Experimentally, PbS (Fm-3m) has a density of 7.61 g/cm³ (cubic) and a cohesive energy of 570 kJ/mol (heats of formation). galena (PbS) (space group Fm-3m) was studied in r²SCAN, where its crystallographic density Dx equals 7.45 g/cm^3 and its crystal binding energy relative to isolated atoms equals 3.55 eV per atom.
Within r²SCAN, YBeVO4 (space group Pnma) is found to have a calculated energy band gap of 0.9 eV.
Within Meep, on r²SCAN with the gap of HSE06, ordered AgCdGa0.75Al0.25Te1.5Se1.5 (space group P1) is found to have a wire-grid polarizer extinction ratio at 248 nm of 57.7 dB.
In experiments on Ca3GeO (Pnma), the volume is 21.12 Å³/atom (diffraction). orthorhombic antiperovskite Ca3GeO (space group Pnma) was studied in r²SCAN, where its mean atomic volume equals 21 Å3/atom.